DFT results

[DFT (PBEsol)] Ni2CoGa [F-43m, No. 216]: net magnetic moment μ = 0.4 Bohr magnetons per atom
[AM05+U+SOC] Mg3Mn3Se4Te2 [P3m1, No. 156], +3% biaxial strain in the (0001) plane (remark: not the ground state): net magnetic moment μ = 1.2 Bohr magnetons per atom
[TASK] MoGaOCl4 [C2, No. 5]: net magnetic moment μ = 0.1 Bohr magnetons per atom
[DFT (PBEsol)] AgNi5 [Pmmm]: net magnetic moment μ = 0.5 Bohr magnetons per atom
[HSE12s] Cd3FeCu2O6 [C2/m, No. 12]: net magnetic moment μ = 0.5 Bohr magnetons per atom
[LAK] VAuGa [P-62m, No. 189], on the lattice of VIrGa: net magnetic moment μ = 0.8 Bohr magnetons per atom
[vdW-DF-cx] Ba2IrZnO6 [Fm-3m, No. 225] (remark: not the ground state): net magnetic moment μ = 0.3 Bohr magnetons per atom
[PBEsol+SOC] CoPt3 [C2/m], +2.4% biaxial strain in the (001) plane: net magnetic moment μ = 0.7 Bohr magnetons per atom; vs experimental value: unstrained Co0.25Pt0.75 (Pm-3m): saturation moment per atom = 0.61 μB
[SOGGA] L12 Ni3Co, +2.4% biaxial strain in the (001) plane: net magnetic moment μ = 0.9 Bohr magnetons per atom; vs experimental value: unstrained Co0.25Ni0.75 (alloy, fcc, Fm-3m): saturation moment per atom = 0.876 μB (298 K)
[DFT (r2SCAN)] Zn3CoN [P4/mmm, No. 123], -2% uniaxial strain along [001]: net magnetic moment μ = 0.2 Bohr magnetons per atom
[PBEsol+U] paramontroseite VO2 [Pnma], -2% biaxial strain in the (001) plane: net magnetic moment μ = 0.3 Bohr magnetons per atom
[DFT (LDA)] Co4N [Pm-3m, No. 221], +2.4% biaxial strain in the (001) plane: net magnetic moment μ = 1.2 Bohr magnetons per atom